compound  symmetry  case  functional  remark  theoretical bandgap [eV]  experimental value
ordered Ge₀.₅Si₀.₅O₂  C2  +1.5% (001) biaxial strain, out-of-plane dimension fixed  HSE06@PBE  -  5.72  -
HfSn₃O₈  P-4m2  -  mBJ  -  2.69  -
SnGeBi₄Te₈  -  freestanding sheet  HSE06  -  0.98  -
VCrSe₂  C2/m  +2% (001) biaxial strain, out-of-plane dimension fixed  PBEsol  -  0.00  -
MnMoAs2Cl2  Cm  +2.4% biaxial strain in the (001) plane, other dimensions held  rev-vdW-DF2  -  0.00  -
Cs₂Ba₂Cl₅Br  Cmmm  same cell size and shape as Cs₂Pb₂Cl₅Br  HSE06@PBE  -  5.79  -
Li3SbS4  I-43m  -  HSE06  -  3.01  -
BaSrRu₂O₆  P4/mmm  biaxially strained by -3% in the (001) plane  PBE  -  0.00  -
CaMgSi  Pnma  -2.25% biaxial strain in the (001) plane  HSE06  doubtful: the step to a band edge, which was taken from another method's bands, may not hold here  0.19  unstrained CaMgSi (Pnma): band gap 0.26 eV (photoemission)
NbSbI  R3m  -  r²SCAN  -  0.00  -
GaIn₅N₆  P3m1  -  HSE06  -  0.89  -
phenacite-type Ge₃N₄  -  -  PBE0  -  4.43  -
Mn3Ni3Sn2  Pm  -  r²SCAN  -  0.00  -
ordered Zr₁.₅Ti₀.₅N  Pm  -  r²SCAN  -  0.00  -
Pb₂ScNbO₆  Amm2  same cell size and shape as Pb₂InNbO₆  PBE  -  2.84  unstrained Pb2ScNbO6 (alloy, Pm-3m): band gap 3.2 eV (optical absorption edge)
AlB₃N₄  Imm2  3 GPa  HSE06@PBE  -  4.63  -